optB88-vdW predicts that tetragonal barium arsenide Ba<sub>2</sub>As in I4/mmm (under biaxial strain of +1.5% in the (100) plane) has a density of states N(E) averaged over approximately E<sub>F</sub> ± 0.2 eV of 0.611 states/eV per atom.

AM05 gives TiMoGe2Si2 in Amm2 a density of states N(E) averaged over approximately E<sub>F</sub> ± 0.2 eV of 0.418 states/eV per atom.

PBEsol gives cubic Zn-Au-Sn compound Zn<sub>3</sub>Au<sub>4</sub>Sn in Im-3m a density of states N(E) averaged over approximately E<sub>F</sub> ± 0.2 eV of 0.288 states/eV per atom.

r2SCAN-L gives orthorhombic scandium monogermanide (ScGe) in Cmcm (under biaxial strain of +1.6% in the (001) plane) a density of states N(E) averaged over approximately E<sub>F</sub> ± 0.2 eV of 0.503 states/eV per atom, a mean Fermi speed of 4.410 10⁵ m/s, a strain energy of 2.476 meV/atom and a mean in-plane stress (negative in compression) of 2.786 GPa.

PBEsol predicts that hexagonal Ti-Ag-Sn compound TiAgSn in P6<sub>3</sub>/mmc has a density of states N(E) averaged over approximately E<sub>F</sub> ± 0.2 eV of 0.818 states/eV per atom, a modulus of rigidity (Hill average) of 43.46 GPa, a VRH Young's modulus of 115.8 GPa, a direction-averaged Drude plasma frequency of 2.542 eV, a basal-plane Drude plasma energy ħω_p of 1.747 eV and a ħω_p,c of 3.645 eV.

HSE06 predicts that tetragonal Zr-Ag-Al compound Zr<sub>2</sub>AgAl<sub>2</sub> in P4/mbm has a density of states N(E) averaged over approximately E<sub>F</sub> ± 0.2 eV of 0.302 states/eV per atom.

optB88-vdW predicts that Sr2PtAl in R3m has a density of states N(E) averaged over approximately E<sub>F</sub> ± 0.2 eV of 0.823 states/eV per atom, a mean Fermi speed of 4.184 10⁵ m/s, a modulus of rigidity (Hill average) of 7.76 GPa, a VRH Young's modulus of 21.34 GPa, a C11 of 52.00 GPa and a C12 of 36.70 GPa.

BEEF-vdW predicts that hexagonal V-Ir-Ga compound VIrGa in P-62m has a density of states N(E) averaged over approximately E<sub>F</sub> ± 0.2 eV of 0.568 states/eV per atom.

LDA gives 1T-tantalum disulfide in P-3m1 a density of states N(E) averaged over approximately E<sub>F</sub> ± 0.2 eV of 0.523 states/eV per atom and a mean Fermi speed of 5.117 10⁵ m/s.

r2SCAN gives In in I4/mmm (+2% uniaxial strain along [001]) a density of states N(E) averaged over approximately E<sub>F</sub> ± 0.2 eV of 0.402 states/eV per atom, a mean Fermi speed of 16.40 10⁵ m/s, a direction-averaged Drude plasma frequency of 10.66 eV, a basal-plane Drude plasma energy ħω_p of 10.50 eV, a ħω_p,c of 10.96 eV and a ρ<sub>0λ</sub> averaged over transport directions of 7.396 10⁻¹⁶ Ω m². Experiment gives unstrained In (I4/mmm) a plasma energy of 10.9 eV (unrestricted Drude plus two-Lorentz fit).

LDA gives C54 titanium digermanide (under biaxial strain of +2% in the (100) plane, other dimensions fixed) a density of states N(E) averaged over approximately E<sub>F</sub> ± 0.2 eV of 0.380 states/eV per atom, a strain energy of 12.66 meV/atom and a mean in-plane stress (negative in compression) of 6.324 GPa.

PBEsol predicts that PbGe3 in I-42d (on the lattice of SnGe3) has a density of states N(E) averaged over approximately E<sub>F</sub> ± 0.2 eV of 0.065 states/eV per atom.

LDA gives AuB3 in P-6m2 (on the lattice of IrB3) a density of states N(E) averaged over approximately E<sub>F</sub> ± 0.2 eV of 0.056 states/eV per atom.

r2SCAN gives Ag7Sn in Fm-3m (+0.5% biaxial strain in the (111) plane) a density of states N(E) averaged over approximately E<sub>F</sub> ± 0.2 eV of 0.242 states/eV per atom, a strain energy of 0.472 meV/atom and a mean in-plane stress (negative in compression) of 0.836 GPa.

r2SCAN+SOC gives WNbC in P-3m1 a density of states N(E) averaged over approximately E<sub>F</sub> ± 0.2 eV of 0.379 states/eV per atom.

AM05 predicts that rhombohedral Sr-Pd-Cu compound Sr<sub>2</sub>PdCu in R3m (under biaxial strain of -1% in the (11-20) plane) has a density of states N(E) averaged over approximately E<sub>F</sub> ± 0.2 eV of 0.660 states/eV per atom and a mean Fermi speed of 4.659 10⁵ m/s.

MS-B86bl gives trigonal gold indium antimonide Au<sub>2</sub>In<sub>2</sub>Sb in P-3m1 (-4.5% strain along [11-20], no Poisson relaxation) a density of states N(E) averaged over approximately E<sub>F</sub> ± 0.2 eV of 0.359 states/eV per atom.

LDA predicts that LuCo2BGe in I4mm has a density of states N(E) averaged over approximately E<sub>F</sub> ± 0.2 eV of 0.409 states/eV per atom.

r2SCAN gives rhombohedral Sc-Pb compound Sc<sub>3</sub>Pb<sub>2</sub> in R-3m a density of states N(E) averaged over approximately E<sub>F</sub> ± 0.2 eV of 1.158 states/eV per atom.

rVV10 predicts that tetragonal Ni-Pt-Al compound NiPtAl<sub>2</sub> in P4/mmm (+0.8% [001] uniaxial strain) has a density of states N(E) averaged over approximately E<sub>F</sub> ± 0.2 eV of 0.448 states/eV per atom, a mean Fermi speed of 6.252 10⁵ m/s, a strain energy of 0.258 meV/atom and a uniaxial stress (tension positive) of 0.577 GPa.

HSE06 gives orthorhombic Y-Ag-Al compound Y<sub>4</sub>AgAl<sub>3</sub> in Pmmm a density of states N(E) averaged over approximately E<sub>F</sub> ± 0.2 eV of 0.439 states/eV per atom.

r2SCAN gives cubic Rb-Bi compound RbBi<sub>2</sub> in Fd-3m (keeping the CsBi<sub>2</sub> lattice) (remark: doubtful) a density of states N(E) averaged over approximately E<sub>F</sub> ± 0.2 eV of 0.679 states/eV per atom.

PBEsol gives hexagonal Nb-Co compound NbCo<sub>5</sub> in P-62m (keeping the MnCo<sub>5</sub> lattice) a density of states N(E) averaged over approximately E<sub>F</sub> ± 0.2 eV of 1.139 states/eV per atom, a spin polarization near the Fermi level of 1.74 % and a highest spin moment of any atom of 0.790 μB.

LDA gives tetragonal Zr-Ta-Rh compound Zr<sub>2</sub>Ta<sub>2</sub>Rh in I4/mmm a density of states N(E) averaged over approximately E<sub>F</sub> ± 0.2 eV of 0.941 states/eV per atom.

mBEEF predicts that tetragonal Cu<sub>4</sub>BP in P4/mmm (keeping the Ni<sub>4</sub>BP lattice) has a density of states N(E) averaged over approximately E<sub>F</sub> ± 0.2 eV of 0.354 states/eV per atom.

LDA predicts that cubic Sr-Tl compound SrTl in Pm-3m has a density of states N(E) averaged over approximately E<sub>F</sub> ± 0.2 eV of 0.568 states/eV per atom and a mean Fermi speed of 7.560 10⁵ m/s.

PBEsol gives cubic Hf-Cr-Pd compound Hf<sub>2</sub>CrPd in Fm-3m a density of states N(E) averaged over approximately E<sub>F</sub> ± 0.2 eV of 0.755 states/eV per atom, a mean Fermi speed of 2.490 10⁵ m/s, a modulus of rigidity (Hill average) of 59.94 GPa, a VRH Young's modulus of 160.7 GPa, a C11 of 259.2 GPa and a C12 of 122.3 GPa.

HSE06 gives tetragonal tantalum ruthenium silicide TaRu<sub>2</sub>Si in P4/mmm a density of states N(E) averaged over approximately E<sub>F</sub> ± 0.2 eV of 0.532 states/eV per atom and a mean Fermi speed of 5.161 10⁵ m/s.

PBEsol gives tetragonal La<sub>2</sub>Mn<sub>2</sub>O<sub>3</sub>S<sub>2</sub> in I4/mmm (keeping the La<sub>2</sub>Fe<sub>2</sub>O<sub>3</sub>S<sub>2</sub> lattice) a density of states N(E) averaged over approximately E<sub>F</sub> ± 0.2 eV of 0.430 states/eV per atom, a spin polarization near the Fermi level of -9.19 % and a highest spin moment of any atom of 3.105 μB.

HSE06 gives tetragonal Ti-Co-Pt-Ga compound TiCoPtGa in I-4m2 a density of states N(E) averaged over approximately E<sub>F</sub> ± 0.2 eV of 0.087 states/eV per atom, a modulus of rigidity (Hill average) of 98.69 GPa, a VRH Young's modulus of 256.0 GPa, a C11 of 290.2 GPa, a C12 of 168.8 GPa and a C13 of 156.6 GPa.

r2SCAN predicts that tetragonal Sc-Pt-Mg compound Sc<sub>3</sub>Pt<sub>2</sub>Mg in P4/mmm has a density of states N(E) averaged over approximately E<sub>F</sub> ± 0.2 eV of 0.590 states/eV per atom, a direction-averaged Drude plasma frequency of 4.798 eV, a basal-plane Drude plasma energy ħω_p of 5.439 eV, a ħω_p,c of 3.149 eV, a ρ<sub>0λ</sub> averaged over transport directions of 12.35 10⁻¹⁶ Ω m² and a basal-plane ρλ of 9.941 10⁻¹⁶ Ω m².

vdW-DF3-opt2 predicts that rhombohedral Ti-Mo compound Ti<sub>3</sub>Mo<sub>2</sub> in R-3m has a density of states N(E) averaged over approximately E<sub>F</sub> ± 0.2 eV of 1.291 states/eV per atom.